DFT results

With DFT-PBEsol, we obtain for IrCo5Ni (Cmmm) an a of 3.550 Å, a cell parameter along the b axis of 24.50 Å, a unit cell dimension c of 3.529 Å, a density of 11.81 g/cm³, an avg. NN distance r_NN of 2.454 Å and a minimum first-shell distance around Co of 2.419 Å.
With HSE06+D3, we obtain for orthorhombic POCl3 (Pmn2_1, orthorhombic) an a of 9.671 Å, a cell parameter along the b axis of 5.906 Å, a density of 1.702 g/cm³, an avg. NN distance r_NN of 1.770 Å, a minimum first-shell distance around P of 1.453 Å and a first-shell P bond distance (max.) of 1.453 Å.
With DFT-r2SCAN, we obtain for orthorhombic CuIrSnSe4 (Imma, orthorhombic) an a of 7.569 Å, a cell parameter along the b axis of 7.605 Å, a unit cell dimension c of 10.66 Å, a density of 7.475 g/cm³ and an avg. NN distance r_NN of 2.487 Å.
Calculations on monoclinic Ba2BiTaO6 (+0.75% [001] uniaxial strain) with DFT-HSE06 yield an a of 10.45 Å, a cell parameter along the b axis of 6.016 Å, a unit cell dimension c of 6.138 Å, a density of 8.040 g/cm³, an avg. NN distance r_NN of 2.170 Å and a minimum first-shell distance around Ta of 1.993 Å.
Calculations on tetragonal BaIrPb (P4/nmm, tetragonal) (at p = 2 GPa) with DFT-r2SCAN yield an a of 4.626 Å, a unit cell dimension c of 7.905 Å, a density of 10.54 g/cm³, an avg. NN distance r_NN of 2.969 Å, a minimum first-shell distance around Pb of 2.764 Å and a first-shell Pb bond distance (max.) of 2.764 Å.
Calculations on trigonal Zr3Pd4In2 (P-3m1, trigonal) (at p = 9 GPa) with DFT-r2SCAN yield an a of 4.560 Å, a unit cell dimension c of 8.649 Å, a density of 9.905 g/cm³, an avg. NN distance r_NN of 2.722 Å, a minimum first-shell distance around Zr of 2.727 Å and a first-shell Zr bond distance (max.) of 3.355 Å.
With DFT-PBEsol, we obtain for Co2Sn3 (P-4c2) an a of 6.029 Å, a unit cell dimension c of 9.628 Å, a density of 8.997 g/cm³, an avg. NN distance r_NN of 2.524 Å, a minimum first-shell distance around Co of 2.517 Å and a first-shell Co bond distance (max.) of 2.680 Å.
Calculations on orthorhombic Ba2MnSe4 (Fmmm, orthorhombic) (-2% [100] uniaxial strain) with DFT-r2SCAN (remark: not the ground state) yield an a of 6.959 Å, a cell parameter along the b axis of 6.962 Å, a unit cell dimension c of 16.31 Å, a density of 5.426 g/cm³, an avg. NN distance r_NN of 2.720 Å and a minimum first-shell distance around Mn of 2.431 Å.
With DFT-r2SCAN, we obtain for rhombohedral Sr2La2NiW2O12 (R-3m, rhombohedral) (at p = 20 GPa) an a of 5.384 Å, a unit cell dimension c of 25.57 Å, a density of 8.316 g/cm³, an avg. NN distance r_NN of 2.013 Å, a minimum first-shell distance around O of 1.825 Å and a first-shell O bond distance (max.) of 1.965 Å.
With DFT-r2SCAN, we obtain for rhombohedral B7Bi3As2Sb2 (R3m, rhombohedral) an a of 3.699 Å, a unit cell dimension c of 63.46 Å, a density of 7.260 g/cm³ and an avg. NN distance r_NN of 2.209 Å.
Calculations on triclinic Pt8SeS7 (P1, triclinic) (+0.8% [010] uniaxial strain) with DFT-HSE06 yield an a of 6.424 Å, a cell parameter along the b axis of 6.535 Å, a unit cell dimension c of 6.623 Å, a density of 11.13 g/cm³, an avg. NN distance r_NN of 2.323 Å and a minimum first-shell distance around S of 2.301 Å.
With DFT-r2SCAN, we obtain for tetragonal Ta16Cu2Au2AlGa3 (I422, tetragonal) (at p = 1.5 GPa) an a of 8.933 Å, a unit cell dimension c of 10.15 Å, a density of 14.98 g/cm³, an avg. NN distance r_NN of 2.607 Å, a minimum first-shell distance around Al of 2.510 Å and a first-shell Al bond distance (max.) of 2.690 Å.
With r2SCAN+D3(BJ), we obtain for triclinic C6H12AgN2O8 (P-1, triclinic) an a of 4.654 Å, a cell parameter along the b axis of 6.438 Å, a unit cell dimension c of 9.103 Å, a density of 2.202 g/cm³, an avg. NN distance r_NN of 1.156 Å and a minimum first-shell distance around N of 1.287 Å.
With DFT-r2SCAN, we obtain for tetragonal LaCoGe3 (I4mm, tetragonal) ((001) biaxial strain, ε = -1%) an a of 4.295 Å, a unit cell dimension c of 9.912 Å, a density of 7.551 g/cm³, an avg. NN distance r_NN of 2.475 Å, a minimum first-shell distance around Co of 2.293 Å and a first-shell Co bond distance (max.) of 2.341 Å. As measured, unstrained LaCoGe3 (I4mm) has a = 4.35, c = 9.868 Å (diffraction).
With DFT-HSE06, we obtain for Rb2K2AgAuP2 (Pm) (-0.75% biaxial strain in the (010) plane) an a of 6.309 Å, a cell parameter along the b axis of 12.48 Å, a unit cell dimension c of 6.312 Å, a density of 4.269 g/cm³, an avg. NN distance r_NN of 2.903 Å and a minimum first-shell distance around Ag of 2.441 Å.
Calculations on tetragonal Ba2Al2O5 (P4/mmm, tetragonal) (at p = 20 GPa) with DFT-HSE06 yield an a of 3.697 Å, a unit cell dimension c of 7.795 Å, a density of 6.370 g/cm³, an avg. NN distance r_NN of 1.999 Å, a minimum first-shell distance around Ba of 2.590 Å and a first-shell Ba bond distance (max.) of 2.785 Å.
With DFT-r2SCAN, we obtain for tetragonal TiRuAl5 (P4/mmm, tetragonal) ((001) biaxial strain, ε = -3%) an a of 3.990 Å, a unit cell dimension c of 6.768 Å, a density of 4.373 g/cm³, an avg. NN distance r_NN of 2.549 Å, a minimum first-shell distance around Ru of 2.447 Å and a first-shell Ru bond distance (max.) of 2.447 Å.
With r2SCAN+D3(BJ), we obtain for SnO (Pmn21) (-1% biaxial strain in the (100) plane) an a of 3.312 Å, a density of 5.934 g/cm³, an avg. NN distance r_NN of 2.120 Å, a minimum first-shell distance around O of 2.120 Å and a first-shell O bond distance (max.) of 2.132 Å. Measurements on unstrained SnO (P4/nmm) find a density of 6.3 g/cm³.
With DFT-r2SCAN, we obtain for monoclinic MgYPd4SnPb (C2/m, monoclinic) (at p = 20 GPa) an a of 15.01 Å, a cell parameter along the b axis of 4.504 Å, a unit cell dimension c of 7.835 Å, a density of 11.00 g/cm³, an avg. NN distance r_NN of 2.675 Å and a minimum first-shell distance around Pd of 2.579 Å.
Calculations on tetragonal Nb5Mo (P4/mmm, tetragonal) with DFT-r2SCAN yield an a of 3.262 Å, a unit cell dimension c of 9.881 Å, a density of 8.852 g/cm³, an avg. NN distance r_NN of 2.814 Å, a minimum first-shell distance around Mo of 2.793 Å and a first-shell Mo bond distance (max.) of 2.793 Å.
Calculations on zircon-type ScPO4 with DFT-r2SCAN yield an a of 6.592 Å, a unit cell dimension c of 5.803 Å, a density of 3.686 g/cm³, an avg. NN distance r_NN of 1.639 Å, a minimum first-shell distance around Sc of 2.163 Å and a first-shell Sc bond distance (max.) of 2.264 Å. Experimentally, it has a = 6.573, c = 5.792 Å (powder X-ray diffraction) and a density of 3.7 g/cm³ (tetragonal).
With DFT-r2SCAN, we obtain for hexagonal SrTiB4 (P6/mmm, hexagonal) an a of 3.131 Å, a unit cell dimension c of 7.720 Å, a density of 4.529 g/cm³ and an avg. NN distance r_NN of 2.091 Å.
With HSE06+D3, we obtain for rhombohedral ZnIn2Se4 (R3m, rhombohedral) ((0001) biaxial strain, ε = +3%) an a of 4.165 Å, a unit cell dimension c of 37.94 Å, a density of 5.339 g/cm³, an avg. NN distance r_NN of 2.584 Å, a minimum first-shell distance around Se of 2.467 Å and a first-shell Se bond distance (max.) of 2.858 Å. Experimentally, unstrained ZnIn2Se4 (I-4) has a density of 5.36 g/cm³ (direct experimental density, not x-ray).
With HSE06+D3, we obtain for orthorhombic BiN2F5 (Immm, orthorhombic) an a of 4.272 Å, a cell parameter along the b axis of 7.634 Å, a unit cell dimension c of 9.023 Å, a density of 3.747 g/cm³, an avg. NN distance r_NN of 1.765 Å and a minimum first-shell distance around Bi of 1.957 Å.